Calculated properties

PBE+U gives orthorhombic CdCoMnO4 (Pmmn, No. 59) a unit-cell parameter a of 5.923 Å, a b lattice parameter of 10.95 Å and a c lattice constant of 5.196 Å.
HSE06@PBE gives InAlP2 (P-4m2) (+2% biaxial strain in the (001) plane, other dimensions held) a calculated energy gap of 2.14 eV. Experimentally, In0.5Al0.5P (zincblende random alloy, F-43m) has a smallest direct gap of 2.6 eV (film, low-temperature optical absorption).
DFT (PBEsol) predicts that Si3C (R3m) (-1% uniaxial strain along [0001]) has a c lattice constant of 17.87 Å.
SevenNet-0+D3(BJ) (machine-learned potential) gives monoclinic TiSi3O8 (C2/m, No. 12) (+1.5% biaxial strain in the (010) plane) an E(ε) − E(0) of 5.412 meV atom⁻¹ and an average in-plane stress (tensile positive) of 6.535 GPa.
DFT (PBEsol) gives hexagonal LuCo3Ag2 (P6/mmm, No. 191) an E_form of 0.10 eV atom⁻¹.
PBE+D3 gives monoclinic Rb6GaAlO6 (Cm, No. 8) (remark: doubtful: it includes the strain energy of another functional's geometry) an E_form of -1.83 eV atom⁻¹.
MACE-MPA-0 (machine-learned potential) predicts that monoclinic LiAg3Ir2O6 (C2/m, No. 12) (-3% uniaxial strain along [010]) has an E(ε) − E(0) of 3.257 meV atom⁻¹ and a uniaxial stress σ (positive in tension) of -2.639 GPa.
DFT (r2SCAN) predicts that monoclinic AgAlSSe (Cc, No. 9) has a directionally averaged hole effective mass (harmonic mean) of 0.610 m_e.
DFT (r2SCAN) predicts that trigonal MgZn2O3 (P3m1, No. 156) has an E_form of -2.03 eV atom⁻¹.
DFT (PBEsol) predicts that rhombohedral NaLiTa2O6 (R3, No. 146) (remark: doubtful) has a directionally averaged hole effective mass (harmonic mean) of 2.164 m_e.
DFT (PBEsol) predicts that orthorhombic ordered GaP0.4As0.6 (Imm2, No. 44) has an E_form of -0.35 eV atom⁻¹.
SevenNet-0 (machine-learned potential) predicts that Mg3CdO4 (P2/m) (on the lattice of Mg3ZnO4) has a shear modulus (VRH average) of 83.07 GPa, an E_VRH of 219.0 GPa, a Poisson's ratio (Hill) of 0.318, a longitudinal wave velocity of the polycrystalline aggregate of 7.674 km s⁻¹, a polycrystalline shear wave velocity of 3.961 km s⁻¹ and a θD from the mean sound velocity of 617.5 K.
PET-OMAD-S (machine-learned potential) predicts that PtNiSi2 (Pmc21) (at 10 GPa) has a lowest Γ-point phonon frequency excluding acoustic modes (imaginary reported as negative) of 86.61 cm-1.
HSE06@PBE predicts that orthorhombic Ge2N2O (Cmc21, No. 36) has a calculated energy gap of 4.09 eV.
DFT (LDA) predicts that CsPbBrCl2 perovskite (P4/mmm, No. 123) (-1% biaxial strain in the (100) plane) has a directionally averaged hole effective mass (harmonic mean) of 0.117 m_e, an E(ε) − E(0) of 1.860 meV atom⁻¹ and an average in-plane stress (tensile positive) of -0.799 GPa.
r²SCAN+D3(BJ)-ATM predicts that hexagonal Ca3Ag3AsP2 (P-62c, No. 190) has an E_form of -0.90 eV atom⁻¹.
MACE-MPA-0 (machine-learned potential) predicts that WMoO6 (Amm2) has a mean atomic volume of 14.7 Å^3/atom.
PBE0@PBE gives trigonal Li2ZrF6 (+1% biaxial strain in the (0001) plane, other dimensions held) a calculated energy gap of 10.31 eV.
DFT (PBEsol) gives trigonal In3PSb2 (P3m1, No. 156) an E_form of -0.07 eV atom⁻¹.
DFT (PBE) gives a nanosheet of CdF2 (+1.6% uniaxial strain along a shortest lattice vector) an E(ε) − E(0) of 0.797 meV atom⁻¹ and a uniaxial stress (tension positive) of 0.578 N/m.
PW91 gives hexagonal MoN (P63/mmc, No. 194) a density of states N(E) averaged over approximately EF ± 0.2 eV of 0.395 states/eV per atom.
DFT (PBE) gives BaSi (Cmcm) (at 1 GPa) (remark: without LO-TO splitting) a maximum zone-center phonon frequency (no LO-TO splitting) of 333 cm-1.
PET-MAD-S 1.6 (machine-learned potential) gives trigonal ScIn2AlN4 (P3m1, No. 156) (remark: without LO-TO splitting) a maximum zone-center phonon frequency (no LO-TO splitting) of 743 cm-1.
hybrid DFT (HSE06) gives tetragonal Hf2CO2 (I-4m2, No. 119) (at 3 GPa) a calculated energy gap of 1.35 eV.